Computed values

ScGeTe3 (space group P-31m) / r²SCAN+rVV10 / G 17 GPa / Young's modulus of elasticity 42 GPa
TlInCl2(112) (space group No. 99) / r²SCAN+rVV10 / γ_surf 0.3 J/m^2
NaLa4Co2Zn2B2 (space group No. 139) / r²SCAN+rVV10 / ρ_calc 5.78 g/cm³ / energy above the lowest-energy combination of other phases 49 meV/atom / E_coh per atom 4.27 eV per atom / Fermi-level density of states 0.81 per eV per atom
RaIrGa4(001) (space group No. 51) / r2SCAN / electron work function 2.0 eV
Ti2Sb2O (space group P4/mmm) / r2SCAN / magnetic moment per atom 0.0 Bohr magnetons per atom
Rh4PtCu4Zn7Ge2 (space group No. 123) / r2SCAN / cell volume per atom 13 A^3/atom
Ba2As (space group R-3m) / r²SCAN+rVV10 (remark: the magnetic order is undecided) / maximum atomic magnetic moment μ_max 0.05 μ_B / μ_0M_s 0.07 T / Fermi-level spin polarization magnitude 45 %
LaAs3O9 (space group No. 20) / r2SCAN / energy gain upon hole self-trapping 1.08 eV / separation between the STH level and the top of the valence band 2.80 eV
1T-PtSe2 (space group No. 164) / r²SCAN+rVV10 / ρ_calc 9.23 g/cm³ / energy above the lowest-energy combination of other phases -106 meV/atom / E_coh per atom 4.28 eV per atom / Fermi-level density of states 0.08 per eV per atom [lab value: density 9.53 g/cm³]
Cs2TlBr5 (space group No. 62) / r²SCAN+rVV10 / cell volume per atom 37 A^3/atom [lab value: volume 37.94 Å³/atom (diffraction)]
Mo4PdAuN2 (space group No. 10) / r2SCAN / cell volume per atom 13 A^3/atom
LaPt3Be2 (space group No. 65) / r2SCAN / ρ_calc 12.56 g/cm³ / energy above the lowest-energy combination of other phases 170 meV/atom / E_coh per atom 5.61 eV per atom / Fermi-level density of states 0.39 per eV per atom
Ba2H3(BH4) (space group P3m1) / r²SCAN+rVV10 / ρ_calc 3.78 g/cm³ / energy above the lowest-energy combination of other phases -13 meV/atom / E_coh per atom 3.30 eV per atom
HgIn3Ge3SbO14 (space group No. 166) / HSE06 / calculated smallest direct band-gap energy E_g,dir 2.30 eV / calculated band-gap energy (incl. SOC) 2.11 eV
BiB3O6 (space group No. 5) / r2SCAN / electronic contribution to the dielectric constant from r2SCAN 3.45 [lab value: electronic permittivity 2.9 (monoclinic, single crystal, along b, 300 K, polarized IR reflectivity)]
SmP3O9 (space group No. 20) / r²SCAN+rVV10 (remark: 4f moments left out) / magnetic moment per atom 0.0 Bohr magnetons per atom
KBa2HfTaO7 (space group No. 129) / HSE06 / calculated bandgap energy 3.6 eV
LaB2C (space group No. 166) / r2SCAN / cell volume per atom 13 A^3/atom
V3WRe5Al(100) (space group No. 139) / r2SCAN / γ_surf 3.4 J/m^2
Cs7Mo3O13 (space group No. 2) / r²SCAN+U (remark: the magnetic order is undecided) / maximum atomic magnetic moment μ_max 0.92 μ_B / μ_0M_s 0.02 T / FM stabilisation energy against the most favourable competing order 0.0 meV per magnetic atom
K2PdSi5S12(100) (space group No. 12) / r2SCAN / γ_surf 0.1 J/m^2
Cs2Cu2SnS4 (space group No. 70) / r²SCAN+rVV10 / cell volume per atom 28 A^3/atom
SrTi3Sb4 (space group Fmmm) / r2SCAN / ρ_calc 6.28 g/cm³ / energy above the lowest-energy combination of other phases -23 meV/atom / E_coh per atom 3.99 eV per atom / Fermi-level density of states 0.35 per eV per atom
AlB2-type UB2, Cu in dilute solid solution / PBEsol / copper heat of solution 2.84 eV / dissolution energy of copper at saturation 2.84 eV / change in supercell volume due to one Cu atom -1.4 Å³ / excess of the dissolution enthalpy at saturation over its element-referenced value 0.00 eV
Li2CaMgAl2N4 (space group No. 4) / DD-r²SCANH / calculated bandgap energy 5.2 eV
SrPb2NdGaTi3O12 (space group No. 1), Al substituting for Ti / r²SCAN, against HSE06's band edges (remark: 4f levels left out) / donor CTL below the CB minimum 2.76 eV / deepest defect level measured from the nearest band edge 0.56 eV / dopant acceptor ionisation energy from the valence-band edge 0.56 eV
LiMoO2 (space group No. 227) / r²SCAN+U / magnetic moment per atom 0.0 Bohr magnetons per atom
Sc3B5O12 (space group Pmna) / r2SCAN / enthalpy of formation -3.1 eV per atom
Ti2TaO6 (space group No. 12) / r²SCAN+U / Wulff shape elongation 1.05 / largest {hkl} Wulff area fraction 26 % / mean surface energy of the equilibrium morphology 1.11 J/m^2 / 5 nm particle formation energy -3.116 eV per atom
Fe4CoSiB2 (space group No. 140) / r2SCAN / bulk modulus 209 GPa
orthorhombic NdCoO3 / r2SCAN / G 101 GPa / Young's modulus of elasticity 259 GPa
TaNbO5 (space group No. 62) / r²SCANh / magnetic moment per atom 0.0 Bohr magnetons per atom